Simulation summary

| formula | space group | system | method | remark | result | expt. |
|---|---|---|---|---|---|---|
| trigonal MnCrBa2O6 | #164 | - | PW91 | doubtful: it includes the strain energy of another functional's geometry | E_form -2.4 eV/atom | - |
| monoclinic Co3PtGe2Si2 | #6 | - | r2SCAN | - | D(E) averaged from about 0.2 eV below to about 0.2 eV above E_F 0.358 states/eV per atom | - |
| orthorhombic SnZnMgO4 | #74 | under biaxial strain of +3% in the (001) plane | PBEsol | - | maximum distance from Zn to its first-shell neighbors 2.148 Å; ε_⊥ (normal to the (001) plane) -3.937 % | - |
| HfTiZr2S8 | C222 | +3% biaxial strain in the (100) plane, other dimensions held | PBE | - | CBM effective mass 0.27 m_e | - |
| orthorhombic B5P2As2Sb | #44 | - | LDA | - | average volume per atom 13 Å^3/atom | - |
| monoclinic HCrO2 | #6 | uniaxially strained by -1.2% along [001] | RPBE | - | theoretical band gap E_g 1.9 eV | HCrO2 (phase not stated): optical gap = 3.0 eV (n-type inner layer of passive film on Cr, pH 8.5 buffer, photocurrent spectroscopy) |
| monoclinic Hg3Cd3S4Se2 | #8 | uniaxially strained by +1.6% along [100] | PBEsol | - | average volume per atom 26 Å^3/atom | - |
| tetragonal SnPbCs2Cl6 | #83 | - | PBEsol | - | CBM effective mass 0.23 m_e | - |
| trigonal ordered GaTe0.25Se0.75 | #156 | ε = +2.4% along [11-20], all other strain components zero | PBE+D3(BJ) | without LO-TO splitting | top zone-centre optical mode 296 cm-1 | - |
| B2 FeCo | - | at 10 gigapascals | r2SCAN | - | net spin moment 2.4 μ_B/atom | FeCo (Pm-3m) at ambient pressure: saturation moment per atom = 2.4 μB (nearly complete atomic order) |
| Cd2HgSe3 | I-4m2 | - | PBEsol | - | density ρ 6.431 g/cc; average nearest-neighbor distance 2.642 Å; a-axis lattice constant 4.327 Å; cell length c 18.27 Å; mean bond length between the Se site and its 4 nearest neighbours 2.645 Å | - |
| WO3 | P4/nmm | +1.5% biaxial strain in the (001) plane | PET-OMat-S (machine-learned potential) | doubtful | strain energy per atom 11.84 meV/atom; average in-plane stress (σ_xx + σ_yy)/2 (tensile > 0) 8.784 GPa | - |
| BaFBr | P4/nmm | on the lattice of BaFCl | PBEsol | - | theoretical minimum vertical band gap 4.507 eV | unstrained BaFBr (P4/nmm): band gap = 8.3 eV (excitation spectrum threshold) |
| rutile-type nickel difluoride | - | - | HSE03 | - | theoretical minimum vertical band gap 5.611 eV; largest atomic spin magnetic moment 1.778 μ_B | band gap = 9.0 eV, ordered moment = 2 μB (rutile, for Ni) |
| tetragonal ordered InP0.5As0.5 | #115 | - | LDA | - | Hill-averaged shear modulus G_H 30.64 GPa; aggregate Young's modulus Y (VRH) 79.39 GPa; C11 112.7 GPa; C12 30.28 GPa; C13 51.27 GPa; C33 91.33 GPa | - |
| monoclinic CrTa5C6 | #12 | - | PBEsol | - | density ρ 13.36 g/cc; average nearest-neighbor distance 2.176 Å; a-axis lattice constant 5.393 Å; b 9.347 Å; cell length c 5.381 Å; interaxial angle β in the conventional cell 109.5 deg | - |
| CoMn3Te4 | C2/m | - | optB88-vdW | - | N(E_F) 0.624 states/eV per atom; spin polarisation near the Fermi level 45.38 %; largest atomic spin magnetic moment 3.838 μ_B | - |
| cubic Y2Mg3As4 | #215 | under biaxial strain of -0.75% in the (001) plane | PBE | - | directionally averaged hole effective mass (harmonic mean) 0.478 m_e; strain energy per atom 0.863 meV/atom; average in-plane stress (σ_xx + σ_yy)/2 (tensile > 0) -0.616 GPa | - |
| tetragonal LiNiO2 (lithium nickelate) | #123 | - | PBEsol | - | D(E) averaged from about 0.2 eV below to about 0.2 eV above E_F 0.689 states/eV per atom; average v_F 3.545 10⁵ m/s; largest atomic spin magnetic moment 0.000 μ_B | - |
| Al2PSb | R-3m | - | BLYP | - | average volume per atom 21 Å^3/atom | - |
| trigonal Ta3Hf3C4 | #156 | - | r2SCAN | - | D(E) averaged from about 0.2 eV below to about 0.2 eV above E_F 0.409 states/eV per atom | - |
| rhombohedral Mg2SbBr | #166 | - | PET-OMat-S (machine-learned potential) | - | E_form -0.7 eV/atom | - |
| rhombohedral RhVSr3O6 | #167 | - | PBE+U | - | average volume per atom 14 Å^3/atom | - |
| tetragonal CuGeO2 | #129 | in the SnGeO2 lattice | rVV10 | - | average nearest-neighbor distance 1.985 Å; mean bond length between the Cu site and its 4 nearest neighbours 1.930 Å | - |